First-principles data

Within r2SCAN shifted to the HSE06 gap, tetragonal MgCu2SiS4 [I-42m, no. 121] is found to have a refractive index n (λ → ∞) of 2.39, an ε∞ of 5.71, an index of refraction at 589 nm of 2.51, a Δn(λ → ∞) of 0.059, a double refraction for 589 nm light of 0.076 and a V-number of 15.
Within r2SCAN shifted to the HSE06 gap, monoclinic Np2NaF7 [C2/m, no. 12] is found to have a refractive index n (λ → ∞) of 1.57, an ε∞ of 2.46, an index of refraction at 589 nm of 1.59, a Δn(λ → ∞) of 0.044, a double refraction for 589 nm light of 0.053 and a V-number of 34.
Within r2SCAN shifted to the HSE06 gap + SOC, cubic K3PoF [Pm-3m, no. 221] is found to have a refractive index n (λ → ∞) of 2.02, an ε∞ of 4.08, an index of refraction at 589 nm of 2.26, a direct-transition absorption onset at α = 1 × 10⁴ cm⁻¹ of 2.17 eV, a computed absorption onset relative to the band gap of 0.03 eV and a direct-transition absorption onset at α = 10 × 10⁴ cm⁻¹ of 3.21 eV.
orthorhombic Cu2CsBr3 [Cmcm, no. 63] was studied in r2SCAN+rVV10 shifted to the HSE06 gap, where its refractive index n (λ → ∞) equals 1.91, its ε∞ equals 3.64, its index of refraction at 589 nm equals 1.96, its Δn(λ → ∞) equals 0.014, its double refraction for 589 nm light equals 0.011 and its V-number equals 25.
Within r2SCAN shifted to the HSE06 gap, RbNbF6 [R-3] is found to have a refractive index n (λ → ∞) of 1.53, an ε∞ of 2.33, an index of refraction at 589 nm of 1.54, a Δn(λ → ∞) of 0.015, a double refraction for 589 nm light of 0.016 and a V-number of 58.
Within r2SCAN shifted to the HSE06 gap + SOC, hexagonal lithium iodide (LiI) [P63/mmc, no. 194] is found to have a refractive index n (λ → ∞) of 2.03, an ε∞ of 4.13, an index of refraction at 589 nm of 2.09, a Δn(λ → ∞) of 0.002, a double refraction for 589 nm light of 0.003 and a V-number of 24. Experiment gives LiI (Fm-3m) an electronic permittivity of 3.8. Experiment gives LiI (NaCl type, Fm-3m) a refractive index of 1.96 (single crystal, at 470 nm).
Within r2SCAN shifted to the HSE06 gap, hexagonal Sc3C2Br [P63/mmc, no. 194] is found to have a refractive index n (λ → ∞) of 3.23, an ε∞ of 10.4, an index of refraction at 589 nm of 3.36, a Δn(λ → ∞) of 0.289, a double refraction for 589 nm light of 0.647 and a direct-transition absorption onset at α = 1 × 10⁴ cm⁻¹ of 1.37 eV.
Within r2SCAN+U shifted to the HSE06 gap, tetragonal Ni2CaO4 [I41/amd, no. 141] is found to have a refractive index n (λ → ∞) of 2.35, an ε∞ of 5.51, an index of refraction at 589 nm of 2.61, a Δn(λ → ∞) of 0.298, a double refraction for 589 nm light of 0.283 and a direct-transition absorption onset at α = 1 × 10⁴ cm⁻¹ of 2.41 eV.
Within r2SCAN+rVV10 shifted to the HSE06 gap, MgCr2S4 [P-3m1] is found to have a refractive index n (λ → ∞) of 2.80, an ε∞ of 7.85, an index of refraction at 589 nm of 3.19, a Δn(λ → ∞) of 0.206, a double refraction for 589 nm light of 0.223 and a direct-transition absorption onset at α = 1 × 10⁴ cm⁻¹ of 2.40 eV.
monoclinic Bi3ScBa3 [P21/c, no. 14] was studied in r2SCAN+rVV10 shifted to the HSE06 gap, where its refractive index n (λ → ∞) equals 3.03, its ε∞ equals 9.16, its index of refraction at 589 nm equals 3.72, its Δn(λ → ∞) equals 0.132, its double refraction for 589 nm light equals 0.489 and its direct-transition absorption onset at α = 1 × 10⁴ cm⁻¹ equals 1.53 eV.
Within r2SCAN shifted to the HSE06 gap, orthorhombic LiBS3 [Pnma, no. 62] is found to have a refractive index n (λ → ∞) of 2.29, an ε∞ of 5.24, an index of refraction at 589 nm of 2.38, a Δn(λ → ∞) of 0.159, a double refraction for 589 nm light of 0.169 and a direct-transition absorption onset at α = 1 × 10⁴ cm⁻¹ of 2.93 eV.
orthorhombic YTeAt [Pmmn, no. 59] was studied in r2SCAN shifted to the HSE06 gap + SOC, where its refractive index n (λ → ∞) equals 2.59, its ε∞ equals 6.72, its index of refraction at 589 nm equals 3.08, its Δn(λ → ∞) equals 0.162, its double refraction for 589 nm light equals 0.441 and its direct-transition absorption onset at α = 1 × 10⁴ cm⁻¹ equals 2.16 eV.
Within r2SCAN+rVV10 shifted to the HSE06 gap, monoclinic PmSeCl [P21/m, no. 11] is found to have a refractive index n (λ → ∞) of 2.28, an ε∞ of 5.19, an index of refraction at 589 nm of 2.40, a Δn(λ → ∞) of 0.188, a double refraction for 589 nm light of 0.262 and a V-number of 13.
Within r2SCAN shifted to the HSE06 gap, trigonal Zn2AcKH8 [P-3, no. 147] is found to have a refractive index n (λ → ∞) of 1.89, an ε∞ of 3.56, an index of refraction at 589 nm of 1.95, a Δn(λ → ∞) of 0.048, a double refraction for 589 nm light of 0.066 and a V-number of 18.
La2Bi2Ti3O12 [Fmm2] was studied in r2SCAN shifted to the HSE06 gap, where its refractive index n (λ → ∞) equals 2.28, its ε∞ equals 5.21, its index of refraction at 589 nm equals 2.36, its Δn(λ → ∞) equals 0.013, its double refraction for 589 nm light equals 0.018 and its V-number equals 25.
monoclinic GeHF5 [Cc, no. 9] was studied in r2SCAN+rVV10 shifted to the HSE06 gap, where its refractive index n (λ → ∞) equals 1.37, its ε∞ equals 1.87, its index of refraction at 589 nm equals 1.37, its Δn(λ → ∞) equals 0.022, its double refraction for 589 nm light equals 0.022 and its V-number equals 94.
Within r2SCAN+U shifted to the HSE06 gap, Ba7CuFe6F34 [C2/m] is found to have a refractive index n (λ → ∞) of 1.50, an ε∞ of 2.25, an index of refraction at 589 nm of 1.51, a Δn(λ → ∞) of 0.007, a double refraction for 589 nm light of 0.007 and a V-number of 76.
orthorhombic cadmium monoantimonide (CdSb) [Pbca, no. 61] was studied in r2SCAN+rVV10 shifted to the HSE06 gap, where its refractive index n (λ → ∞) equals 4.33, its ε∞ equals 18.8, its index of refraction at 589 nm equals 5.76, its Δn(λ → ∞) equals 0.220, its double refraction for 589 nm light equals 2.303 and its direct-transition absorption onset at α = 1 × 10⁴ cm⁻¹ equals 0.88 eV. Experimentally, it has a refractive index of 4.46 (single crystal, along b, polarised mid-infrared interference fringes).
KCaNb2O6F [Imma] was studied in r2SCAN shifted to the HSE06 gap, where its refractive index n (λ → ∞) equals 2.08, its ε∞ equals 4.35, its index of refraction at 589 nm equals 2.16, its Δn(λ → ∞) equals 0.046, its double refraction for 589 nm light equals 0.054 and its V-number equals 21.
Within r2SCAN shifted to the HSE06 gap, tetragonal SrLi2GeS4 [I-42m, no. 121] is found to have a refractive index n (λ → ∞) of 2.15, an ε∞ of 4.62, an index of refraction at 589 nm of 2.22, a Δn(λ → ∞) of 0.021, a double refraction for 589 nm light of 0.026 and a V-number of 21.
Ba3CaCo2O8 [P-3m1] was studied in r2SCAN+U shifted to the HSE06 gap, where its refractive index n (λ → ∞) equals 2.03, its ε∞ equals 4.10, its index of refraction at 589 nm equals 2.12, its Δn(λ → ∞) equals 0.125, its double refraction for 589 nm light equals 0.142 and its V-number equals 12.
monoclinic C10H10Br2Cl6N2Sn [P21/c, no. 14] was studied in r2SCAN+rVV10 shifted to the HSE06 gap, where its refractive index n (λ → ∞) equals 1.79, its ε∞ equals 3.21, its index of refraction at 589 nm equals 1.83, its Δn(λ → ∞) equals 0.066, its double refraction for 589 nm light equals 0.069 and its V-number equals 24.
Within r2SCAN shifted to the HSE06 gap, orthorhombic BeCsAsO4 [Pna21, no. 33] is found to have a refractive index n (λ → ∞) of 1.66, an ε∞ of 2.76, an index of refraction at 589 nm of 1.68, a Δn(λ → ∞) of 0.003, a double refraction for 589 nm light of 0.003 and a V-number of 63.
C6H8K2O8 [P21/c] was studied in r2SCAN+rVV10 shifted to the HSE06 gap, where its refractive index n (λ → ∞) equals 1.60, its ε∞ equals 2.55, its index of refraction at 589 nm equals 1.61, its Δn(λ → ∞) equals 0.096, its double refraction for 589 nm light equals 0.100 and its V-number equals 67.
monoclinic Cr5NaSe8 [C2/m, no. 12] was studied in r2SCAN shifted to the HSE06 gap, where its refractive index n (λ → ∞) equals 3.38, its ε∞ equals 11.5, its index of refraction at 589 nm equals 3.20, its Δn(λ → ∞) equals 0.221, its double refraction for 589 nm light equals 0.934 and its direct-transition absorption onset at α = 1 × 10⁴ cm⁻¹ equals 1.08 eV.
Within r2SCAN+U shifted to the HSE06 gap, rhombohedral BaCo3C4O12 [R3, no. 146] is found to have a refractive index n (λ → ∞) of 1.75, an ε∞ of 3.05, an index of refraction at 589 nm of 1.77, a Δn(λ → ∞) of 0.175, a double refraction for 589 nm light of 0.186 and a V-number of 49.
Within r2SCAN shifted to the HSE06 gap + SOC, monoclinic ordered BiGa0.5Al0.5O3 [P21/c, no. 14] is found to have a refractive index n (λ → ∞) of 2.50, an ε∞ of 6.23, an index of refraction at 589 nm of 2.64, a Δn(λ → ∞) of 0.045, a double refraction for 589 nm light of 0.059 and a V-number of 13.
monoclinic CaH2Cl6 [C2/c, no. 15] was studied in r2SCAN+rVV10 shifted to the HSE06 gap, where its refractive index n (λ → ∞) equals 1.64, its ε∞ equals 2.68, its index of refraction at 589 nm equals 1.66, its Δn(λ → ∞) equals 0.174, its double refraction for 589 nm light equals 0.195 and its V-number equals 38.
orthorhombic zinc monouranate (ZnUO4) [Cmmm, no. 65] was studied in r2SCAN shifted to the HSE06 gap + SOC, where its refractive index n (λ → ∞) equals 2.17, its ε∞ equals 4.69, its index of refraction at 589 nm equals 2.24, its Δn(λ → ∞) equals 0.233, its double refraction for 589 nm light equals 0.264 and its V-number equals 21.
Ca2ZnP2 [P21/c] was studied in r2SCAN shifted to the HSE06 gap, where its refractive index n (λ → ∞) equals 2.90, its ε∞ equals 8.41, its index of refraction at 589 nm equals 3.36, its Δn(λ → ∞) equals 0.063, its double refraction for 589 nm light equals 0.095 and its direct-transition absorption onset at α = 1 × 10⁴ cm⁻¹ equals 2.35 eV.
trigonal WTiMgO6 [P-31c, no. 163] was studied in r2SCAN shifted to the HSE06 gap, where its refractive index n (λ → ∞) equals 2.22, its ε∞ equals 4.93, its index of refraction at 589 nm equals 2.30, its Δn(λ → ∞) equals 0.216, its double refraction for 589 nm light equals 0.242 and its V-number equals 21.
monoclinic EuLiB3S6 [Cc, no. 9] was studied in r2SCAN shifted to the HSE06 gap, where its refractive index n (λ → ∞) equals 2.09, its ε∞ equals 4.35, its index of refraction at 589 nm equals 2.21, its Δn(λ → ∞) equals 0.293, its double refraction for 589 nm light equals 0.318 and its direct-transition absorption onset at α = 1 × 10⁴ cm⁻¹ equals 2.54 eV.